Simulation summary

[rev-vdW-DF2] phosphorus(V) chloride (PCl5) (#215): density = 1.94 g/cm³; vs lab value: PCl5 (tetragonal, P4/n): density = 2.11 g/cm³ (X-ray density, X-ray diffraction)
[r²SCAN] Hf3Ta2O11 (P-1): formation energy = -3.3 eV per atom
[r²SCAN] K3O2Tl (#115): calculated band gap = 1.1 eV
[r²SCAN+rVV10] AsBeNa (#187): magnetic moment = 0.0 μB per atom
[r²SCAN+U] Cu4VSeCl6 (F-43m): density = 3.47 g/cm³, energy above competing phases = 45 meV/atom, states at Fermi level = 0.21 per eV per atom
[r²SCAN+rVV10] Cu3Mn2O6 (#2): magnetic moment = 0.5 μB per atom
[r²SCAN] BeMnPt2 (#123): magnetic moment = 0.0 μB per atom
[GGA-PBE] double perovskite O6ScSr2Ta (#14): volume = 13 Å³ per atom
[r²SCAN] RbNa(NO3)2 (R3m): density = 2.58 g/cm³, energy above competing phases = 34 meV/atom
[r²SCAN+rVV10] chromium diphosphide (CrP2) (#12): volume = 12 Å³ per atom
[GGA-PBE] PbS (P63/m): volume = 38 Å³ per atom; vs lab value: PbS (Fm-3m): volume = 26.06 Å³/atom (250 K, diffraction)
[r²SCAN+rVV10] ClIPd (#29): formation energy = -0.5 eV per atom
[r²SCAN+U+rVV10] vanadium(V) fluoride (VF5) (#87): density = 3.31 g/cm³
[r²SCAN] GeIrLi2O6 (#34): largest atomic moment = 1.02 μB, magnetisation = 0.00 T, lead of parallel spins over the best other order = -83 meV per magnetic atom
[r²SCAN+U+rVV10] Cl5MnRb2 (#123): magnetic moment = 0.0 μB per atom
[r²SCAN+rVV10] Ba3Ag2Zn2Sb4 (P-3m1): formation energy = -0.8 eV per atom
[DD-r²SCANH with spin-orbit coupling] Cs2ZrF6 (P-3m1): calculated band gap = 12.6 eV
[r²SCAN] MnPtTi (#62): volume = 15 Å³ per atom
[r²SCAN+U+rVV10] Cs2MnCl4 (I4/mmm): largest atomic moment = 4.47 μB, magnetisation = 0.00 T, lead of parallel spins over the best other order = -27 meV per magnetic atom; vs lab value: ordered moment = 4.9 μB (α (low-temperature, K2NiF4 type), for Mn, 4.2 K, neutron diffraction)
[r²SCAN+rVV10] orthorhombic tungsten diphosphide: volume = 15 Å³ per atom; vs lab value: volume = 14.64 Å³/atom (diffraction)
[r²SCAN] BRu5Si3Y (#129), treated as non-magnetic: formation energy = -0.6 eV per atom
[r²SCAN] Be3Fe (#59): magnetic moment = 0.0 μB per atom
[r²SCAN] LaRuSb (#198): density = 7.29 g/cm³, cohesive energy = 4.89 eV/atom, states at Fermi level = 0.385 per eV per atom
[GGA-PBE] O6Sc3Y (#176): magnetic moment = 0.0 μB per atom